{"formula": "Zr2Pd2LiAg", "sg": "Amm2", "xc": "PET-OMat-S (machine-learned potential)", "atomic volume [Å³ per atom]": 17.9}
{"formula": "NbSi2", "sg": "P21/m", "xc": "r2SCAN meta-GGA", "atomic volume [Å³ per atom]": 15.0, "experiment": "NbSi2 (P6222): volume 14.60 Å³/atom (diffraction)"}
{"formula": "GaAlNb8Ge2", "sg": "No. 89", "xc": "vdW-DF2", "atomic volume [Å³ per atom]": 18.2}
{"formula": "NiRh2Al", "sg": "No. 123", "xc": "rVV10", "atomic volume [Å³ per atom]": 13.3}
{"formula": "Cu3Au", "sg": "No. 194", "xc": "LAK", "atomic volume [Å³ per atom]": 13.9, "experiment": "Cu3Au (Pm-3m): volume 13.08 Å³/atom (diffraction)"}
{"formula": "Ca3TaN3", "sg": "Cmcm", "xc": "PET-OMat-S (machine-learned potential)", "atomic volume [Å³ per atom]": 17.3}
{"formula": "SnCu2Au2Sb", "sg": "No. 160", "xc": "rev-vdW-DF2", "atomic volume [Å³ per atom]": 20.3}
{"formula": "Y2H2SeS3", "sg": "Pm", "xc": "r²SCAN+D3(BJ)", "atomic volume [Å³ per atom]": 21.9}